| Compound | Symmetry | Case | Method | Remark | Result | experiment |
|---|---|---|---|---|---|---|
| calcium oxide | - | at 4 GPa | r²SCAN | - | lattice constant a 4.758 Å; density 3.457 g/cm³; mean distance to the nearest neighbour 2.379 Å; shortest distance from Ca to its first shell of neighbours 2.379 Å; longest distance from Ca to its first shell of neighbours 2.379 Å; change in volume -3.134 % | CaO (Fm-3m) at ambient pressure: density 3.32 g/cm³ (theoretical density); CaO (cubic, Fm-3m) at ambient pressure: a = 4.81 Å (powder, 298 K, X-ray diffraction) |
| VNb₂WO₈ | Pmmm | - | PBE | - | lattice constant a 2.905 Å; lattice constant b 6.862 Å; lattice constant c 6.912 Å; density 6.611 g/cm³; mean distance to the nearest neighbour 2.001 Å | - |
| Ge₂STe | Cm | -1.5% uniaxial strain parallel to [010] | PBEsol | - | lattice constant a 7.153 Å; lattice constant b 3.922 Å; lattice constant c 6.825 Å; density 5.587 g/cm³; mean distance to the nearest neighbour 2.595 Å; shortest distance from Ge to its first shell of neighbours 2.513 Å | - |
| Ge₃Si₃N₈ | R3 | - | PBEsol | - | lattice constant a 9.373 Å; lattice constant c 5.755 Å; density 4.712 g/cm³; mean distance to the nearest neighbour 1.765 Å; shortest distance from N to its first shell of neighbours 1.734 Å; longest distance from N to its first shell of neighbours 1.857 Å | - |
| bismuth disulfide | C2/m | - | PBE+D3(BJ) | - | lattice constant a 15.80 Å; lattice constant b 3.997 Å; lattice constant c 11.20 Å; density 6.513 g/cm³; mean distance to the nearest neighbour 2.465 Å; β of the conventional cell 128.0 ° | - |
| CoBN₂ | P3̄m1 | at 8 GPa | rev-vdW-DF2 | - | lattice constant a 2.569 Å; lattice constant c 12.05 Å; density 4.714 g/cm³; mean distance to the nearest neighbour 1.610 Å; mean distance from the Co site to its 3 nearest neighbours 1.736 Å | - |
| SnTiS₄ | P3̄m1 | (0001) biaxial strain, ε = +1.6% | PBE+D3(BJ) | - | lattice constant a 3.587 Å; lattice constant c 11.20 Å; density 3.921 g/cm³; mean distance to the nearest neighbour 2.511 Å; shortest distance from Ti to its first shell of neighbours 2.463 Å; longest distance from Ti to its first shell of neighbours 2.463 Å | - |
| Zn₂Cd₃S₃Se₂ | R3m | -1.5% uniaxial strain parallel to [11̄00] | PBEsol | - | lattice constant a 4.027 Å; lattice constant c 50.08 Å; density 5.061 g/cm³; mean distance to the nearest neighbour 2.420 Å; shortest distance from Se to its first shell of neighbours 2.460 Å; longest distance from Se to its first shell of neighbours 2.627 Å | - |
| Cd₂SSe | P4/mmm | at 4 GPa | LDA | - | lattice constant a 3.809 Å; lattice constant c 5.396 Å; density 7.125 g/cm³; mean distance to the nearest neighbour 2.693 Å; shortest distance from Cd to its first shell of neighbours 2.693 Å; longest distance from Cd to its first shell of neighbours 2.698 Å | - |
| PbBr2 | Cmce | -1% biaxial strain in the (001) plane | rev-vdW-DF2 | - | lattice constant a 4.415 Å; lattice constant b 7.446 Å; lattice constant c 13.07 Å; density 5.671 g/cm³; mean distance to the nearest neighbour 3.045 Å; shortest distance from Br to its first shell of neighbours 3.045 Å | unstrained PbBr2 (orthorhombic, Pnma): density 6.71 g/cm³ (calculated density, presumably from X-ray cell) |
| silver chromate | Cmcm | - | PBEsol | - | lattice constant a 5.993 Å; lattice constant b 9.140 Å; lattice constant c 6.872 Å; density 5.853 g/cm³; mean distance to the nearest neighbour 1.824 Å | Ag2CrO4 (orthorhombic, Pnma): density 5.625 g/cm³ |
| Fe₂SrP₄O₁₄ | P1̄ | (001) biaxial strain, ε = -3% | PBEsol | not the ground state | lattice constant a 4.673 Å; lattice constant b 6.932 Å; lattice constant c 8.068 Å; density 3.642 g/cm³; mean distance to the nearest neighbour 1.610 Å; shortest distance from Fe to its first shell of neighbours 1.929 Å | Fe2SrP4O14 (P-1): a = 4.795, b = 7.108, c = 7.83 Å (diffraction, on the paper's own axes) |
| Pt₂SSe₃ | P2₁/m | - | PBE+D3(BJ) | - | lattice constant a 4.821 Å; lattice constant b 7.434 Å; lattice constant c 6.446 Å; density 9.475 g/cm³; mean distance to the nearest neighbour 2.461 Å; β of the conventional cell 90.02 ° | - |
| Li4SiGeO6 | Cm | - | PBEsol | - | lattice constant a 5.425 Å; lattice constant b 9.505 Å; lattice constant c 4.759 Å; density 3.038 g/cm³; mean distance to the nearest neighbour 1.757 Å; β of the conventional cell 90.18 ° | - |
| Cs6OCl4 | R-3c | - | PBE | - | lattice constant a 13.58 Å; lattice constant c 16.95 Å; density 3.516 g/cm³; mean distance to the nearest neighbour 3.135 Å | a = 13.247, c = 16.58 Å (diffraction) |
| BaCaTi2O6 | P4/mmm | +1.5% biaxial strain in the (110) plane | r²SCAN | - | lattice constant a 3.943 Å; lattice constant c 7.966 Å; density 4.951 g/cm³; mean distance to the nearest neighbour 2.119 Å; shortest distance from O to its first shell of neighbours 1.921 Å; longest distance from O to its first shell of neighbours 2.062 Å | - |
| AlB₃P₄ | P4̄3m | +1.5% uniaxial strain parallel to [111] | LDA | - | lattice constant a 4.769 Å; density 2.808 g/cm³; mean distance to the nearest neighbour 2.038 Å; shortest distance from Al to its first shell of neighbours 2.218 Å; longest distance from Al to its first shell of neighbours 2.229 Å; mean transverse strain -0.238 % | - |
| HfZr3N4 | Pm-3m | - | PBEsol | - | lattice constant a 4.538 Å; density 9.028 g/cm³; mean distance to the nearest neighbour 2.269 Å | - |
| Al₃B₅N₈ | P3m1 | - | r²SCAN+D3(BJ) | - | lattice constant a 2.624 Å; lattice constant c 27.00 Å; density 2.549 g/cm³; mean distance to the nearest neighbour 1.625 Å | - |
| InScO₃ | R32 | - | PBEsol | - | lattice constant a 5.397 Å; lattice constant c 14.45 Å; density 5.680 g/cm³; mean distance to the nearest neighbour 2.093 Å; shortest distance from Sc to its first shell of neighbours 2.067 Å; longest distance from Sc to its first shell of neighbours 2.182 Å | - |
| CuAu-I ordered InGaAs₂ | P4̄m2 | at 1.5 GPa | r²SCAN | - | lattice constant a 4.122 Å; lattice constant c 5.878 Å; density 5.561 g/cm³; mean distance to the nearest neighbour 2.498 Å; mean distance from the As site to its 4 nearest neighbours 2.533 Å | - |
| NaLuO₂ | R3̄m | at 1.5 GPa | r²SCAN | - | lattice constant a 3.382 Å; lattice constant c 19.22 Å; density 6.016 g/cm³; mean distance to the nearest neighbour 2.138 Å; mean distance from the Na site to its 2 nearest neighbours 2.103 Å | NaLuO2 (R-3m) at ambient pressure: a = 3.334, c = 16.549 Å (powder XRD) |
| Mo₂WTaSe₈ | P6̄m2 | - | PBE+D3(BJ) | - | lattice constant a 3.317 Å; lattice constant c 25.39 Å; density 8.157 g/cm³; mean distance to the nearest neighbour 2.547 Å; shortest distance from Mo to its first shell of neighbours 2.534 Å; longest distance from Mo to its first shell of neighbours 2.536 Å | - |
| corundum-type gallium oxide | - | +2.4% uniaxial strain parallel to [112̄0] | PBEsol | - | lattice constant a 5.003 Å; lattice constant c 13.38 Å; density 6.337 g/cm³; mean distance to the nearest neighbour 1.931 Å; shortest distance from O to its first shell of neighbours 1.928 Å; longest distance from O to its first shell of neighbours 2.110 Å | unstrained Ga2O3 (α (corundum type), R-3c): a = 4.979, c = 13.429 Å (297 K, X-ray diffraction); unstrained Ga2O3 (α, R-3c): density 6480 kg/m³ |